## Lu2CuAu (Fm-3m)
vdW-DF-C09 results
lowest Γ-point phonon frequency excluding acoustic modes (imaginary reported as negative): 81.62 1/cm

## La2Ru2GeSi (P4mm, no. 99)
GGA-PBEsol results
remark: without LO-TO splitting
ω_max(Γ): 348 1/cm

## PdSnF6 (R-3m, no. 166)
GGA-PBEsol results
harmonic average of the effective mass of holes over crystal directions: 1.787 m_e

## Hf2CuGa (Amm2)
r²SCAN results
average DOS within approximately ±0.2 eV of the Fermi level: 0.784 states/eV per atom
Fermi-surface average of vF: 3.736 10⁵ m/s
orientationally averaged unscreened plasma frequency: 4.422 eV
directionally averaged resistivity–mean free path product: 11.07 10⁻¹⁶ Ω m²

## YNb2B6 (P6/mmm, no. 191)
MACE-MPA-0 (machine-learned potential) results
bulk modulus B0: 260 GPa

## Tl3VSe4 (I-43m), +1.5% biaxial strain in the (111) plane
GGA-PBEsol results
lowest Γ-point phonon frequency excluding acoustic modes (imaginary reported as negative): 30.00 1/cm
mean clamped-ion dielectric constant: 9.956
long-wavelength refractive index n∞ averaged over polarisation directions: 3.155

## HP3-silicon(IV) sulfide, -0.8% biaxial strain in the (110) plane
r²SCAN results
E_strain: 0.632 meV per atom
average in-plane normal stress (+ tensile, − compressive): -0.515 GPa

## Pb4S3Se (P4/mmm, no. 123)
GGA-PBEsol results
remark: doubtful: the gap is so narrow that the bands may be crossed or inverted
theoretical min. direct gap: 0.097 eV

## Al2SiS (I-42d, no. 122), +1% uniaxial strain along [100]
HSE results
theoretical min. direct gap: 2.144 eV

## CaRhCoP2 (I-4m2)
SevenNet-0 (machine-learned potential) results
ΔEf: -0.91 eV atom⁻¹

## W3MoSe2Te6 (P3m1), +2.4% uniaxial strain along [1-100], other dimensions held
rVV10 results
theoretical band gap Eg: 0.22 eV

## Ta6NiPt3 (Amm2, no. 38), +1.5% biaxial strain in the (100) plane
r²SCAN results
remark: without LO-TO splitting
ω_max(Γ): 182 1/cm

## B5PAsSb3 (R3m), +1.5% biaxial strain in the (10-10) plane
GGA-PBEsol results
remark: without LO-TO splitting
ω_max(Γ): 726 1/cm

## Cd3Zn3S2Se4 (P3m1, no. 156)
GGA-PBEsol results
remark: doubtful
εs: 10.4

## MnCrB2 (Amm2, no. 38)
OFR2 results
magnetization M: 0.53 μB/atom

## Lu4Au3Li (P4/mmm, no. 123), on the lattice of Y4Au3Li
GGA-PBEsol results
average DOS within approximately ±0.2 eV of the Fermi level: 0.535 states/eV per atom

## Cs2SeI4 (I4/mmm)
GGA-PBEsol results
εs: 7.3

## Ba2InO4 (I4/mmm, no. 139)
GGA-PBEsol results
remark: doubtful
intrinsic resistivity at 300 K: 109.4 micro-ohm cm

## CsCa4P2As (P4/mmm, no. 123)
r²SCAN+D3(BJ) results
harmonic average of the effective mass of holes over crystal directions: 0.545 m_e

## TaAlW2 (Fm-3m, no. 225)
DFT-LDA results
ΔEf: 0.12 eV atom⁻¹

## BaMgZnGa2 (I-4m2, no. 119)
GGA-PBEsol results
bulk modulus B0: 47 GPa

## W2N (P63/mmc), +1.5% biaxial strain in the (10-10) plane
PET-MAD-S 1.6 (machine-learned potential) results
lowest Γ-point phonon frequency excluding acoustic modes (imaginary reported as negative): 82.05 1/cm

## aluminium monoselenide (P6_3/mmc, no. 194)
HSE06+D3(BJ) results
theoretical band gap Eg: 0.00 eV

## Hf2CuIr (Fm-3m)
r²SCAN results
average DOS within approximately ±0.2 eV of the Fermi level: 0.609 states/eV per atom

## VRh3 (R-3m, no. 166)
HSE results
average DOS within approximately ±0.4 eV of the Fermi level: 0.431 states/eV per atom
largest normal-mode wavenumber at the simulation cell's Brillouin-zone center: 288.9 1/cm

## Cs2KTlF4 (Cm)
GGA-PBEsol results
average volume per atom: 24.2 A^3/atom

## LaAuGa2 (R-3m, no. 166), +3% biaxial strain in the (0001) plane, other dimensions held
r²SCAN results
average nearest-neighbour interatomic distance: 2.835 Å
shortest Ga–neighbor distance in the first coordination shell: 2.705 Å
d_max from Ga to its first coordination shell: 3.484 Å

## LaInCu2O4 (P-3m1, no. 164)
GGA-PBEsol results
bulk modulus B0: 112 GPa

## Ti2TaAl5 (Pmm2, no. 25)
GGA-PBEsol results
lowest Γ-point phonon frequency excluding acoustic modes (imaginary reported as negative): 147.3 1/cm
λe-ph: 0.280
300 K electron mean free path: 8.477 nm

## Ta (Im-3m), +1.2% uniaxial strain along [111]
WC results
average DOS within approximately ±0.2 eV of the Fermi level: 1.384 states/eV per atom
Fermi-surface average of vF: 5.829 10⁵ m/s
orientationally averaged unscreened plasma frequency: 8.857 eV
basal-plane Drude plasma energy ħω_p: 8.864 eV
intraband plasma frequency ωp (E ∥ c): 8.844 eV
directionally averaged resistivity–mean free path product: 4.207 10⁻¹⁶ Ω m²
experiment: unstrained Ta (Im-3m): plasma energy 7.2 eV (295 K, Drude fit), plasma energy 6.2 eV

## Cs2SrCaI2Br4 (I4/mmm, no. 139)
M06-SX results
theoretical min. direct gap: 5.203 eV
harmonic average of the effective mass of holes over crystal directions: 1.227 m_e

## Cu2HgSiSeTe3 (Cm)
DFT-LDA results
average DOS within approximately ±0.2 eV of the Fermi level: 0.025 states/eV per atom